Simulation summary

| compound | space group | measured | theory | ΔEf [eV per atom] |
|---|---|---|---|---|
| Ac3Th | P4/mmm | - | r2SCAN meta-GGA | 0.08 |
| perovskite sodium antimonate | Pnma | - | r2SCAN meta-GGA | -1.74 |
| Nb4Sn2CH | P-3m1 | - | r2SCAN meta-GGA | -0.30 |
| KBrO3 | R3m | formation enthalpy = -360.2 kJ/mol (298 K) | r2SCAN meta-GGA | -0.62 |
| Li2NiGa | F-43m | - | r2SCAN meta-GGA | -0.26 |
| YPd2Be2 | P4/mmm | - | r2SCAN meta-GGA | -0.59 |
| IrGa3 | P4_2/mnm | formation enthalpy = -165 kJ/mol, or -0.427 eV/atom (298 K, direct synthesis calorimetry) | DFT (PBEsol) | -0.35 |
| Lu3RuH8 | Pm-3m | - | DFT (PBE) | -0.39 |
| Si6XeO12 | R-3 | - | r2SCAN meta-GGA | -2.86 |
| Nd2Ti3O9 | C2/m | - | DFT (PBEsol) | -3.32 |
| LiAlCl4 | Pmn21 | - | r²SCAN+rVV10 | -1.95 |
| Li3CuCl4 | Pm-3m | - | r2SCAN meta-GGA | -1.65 |